SnAlCuTe4 [I-4] by r2SCAN+SOC → computed direct band gap 0.506 eV
ZrS2 (zirconium(IV) sulfide) [R-3m], +1% biaxial strain in the (0001) plane, other dimensions held by r2SCAN+D3(BJ) → lowest q = 0 optical phonon frequency ν_opt (minus sign if imaginary) 20.00 cm⁻¹
Gd3As2Bi [P-3m1] by LDA+U → magnetization M 3.52 μB/atom
Sr2CrNbO6 [C2/m], +3% uniaxial strain along [010], other dimensions held by CAM-B3LYP (remark: not the ground state) → computed E_gap 6.64 eV; vs measured: unstrained Sr2CrNbO6 (Fm-3m): band gap 2.36 eV (diffuse reflectance)
CrZnF6 [R-3], +2.4% uniaxial strain along [0001] by r²SCAN → computed E_gap 0.66 eV
GaAlSe2 [P-6m2], on the lattice of GaAlTe2 by r²SCAN → computed direct band gap 0.614 eV
GaZnSc2 [P4/mmm] by PET-OMAD-S (machine-learned potential) → arithmetic mean of the Voigt and Reuss shear moduli 45.20 GPa, VRH-averaged elastic modulus E 114.1 GPa, elastic stiffness constant C11 160.6 GPa, elastic stiffness constant C12 13.03 GPa, elastic stiffness constant C13 65.66 GPa, elastic stiffness constant C33 108.3 GPa
Au8SF6 [R-3] by HSE → E_f -0.41 eV per atom